DFT results

## FeCo4Al (C2/m)
r2SCAN results
mean atomic volume: 11.4 A^3/atom

## Ti3NbAl2 (P-3m1)
r2SCAN results
mean atomic volume: 16.6 A^3/atom

## Sn3GeTe4 (R3m)
r2SCAN+rVV10 results
mean atomic volume: 31.2 A^3/atom

## CdPr3N (Pm-3m)
r2SCAN results
mean atomic volume: 26.2 A^3/atom

## InSb
r2SCAN results
mean atomic volume: 35.2 A^3/atom
experiment: volume = 34.12 Å³/atom (diffraction)

## PbGe3Se4 (Pmn21)
r2SCAN+rVV10 results
mean atomic volume: 25.0 A^3/atom

## Hf4N3 (R3m)
r2SCAN results
mean atomic volume: 13.2 A^3/atom

## ZrOSe (P213)
r2SCAN results
mean atomic volume: 16.6 A^3/atom

## Ga2CdHg4Te8 (I-4m2)
r2SCAN+rVV10 results
mean atomic volume: 33.1 A^3/atom

## Ni2TiAl (Fm-3m)
r2SCAN results
mean atomic volume: 12.5 A^3/atom

## Fe6ScGe6 (P6/mmm)
r2SCAN results
mean atomic volume: 13.8 A^3/atom
experiment: volume = 13.66 Å³/atom (diffraction)

## Sn3Sr14As12 (R3)
r2SCAN+rVV10 results
mean atomic volume: 29.3 A^3/atom

## In4Bi3S10 (P-1)
r2SCAN+rVV10 results
mean atomic volume: 23.0 A^3/atom

## Hf2TlC (P63/mmc), no spin
r2SCAN results
mean atomic volume: 17.8 A^3/atom

## ZnIrTi2 (Fm-3m), non-spin-polarized
r2SCAN results
mean atomic volume: 15.1 A^3/atom

## Al14Co28Si28C (P3), non-spin-polarized
r2SCAN results
mean atomic volume: 11.9 A^3/atom

## Al2AuAgO4 (P-6m2)
r2SCAN results
mean atomic volume: 11.1 A^3/atom

## IrNiF6 (R-3)
r2SCAN results
mean atomic volume: 12.0 A^3/atom

## W6Ba24AsBrO48 (Fm-3m), non-spin-polarized
HSE06 results
mean atomic volume: 16.9 A^3/atom

## SnHgCuAgSe4 (I-4)
r2SCAN+rVV10 results
mean atomic volume: 25.9 A^3/atom

## perovskite ScGdO3
r2SCAN results
mean atomic volume: 12.5 A^3/atom
experiment: volume = 12.47 Å³/atom (diffraction)

## CaBaI4 (P2/c)
r2SCAN+rVV10 results
mean atomic volume: 43.4 A^3/atom

## Cs3GaO3 (C2/m)
PBEsol results
mean atomic volume: 22.6 A^3/atom

## Y2BaSe3 (P-3m1)
r2SCAN+rVV10 results
mean atomic volume: 26.9 A^3/atom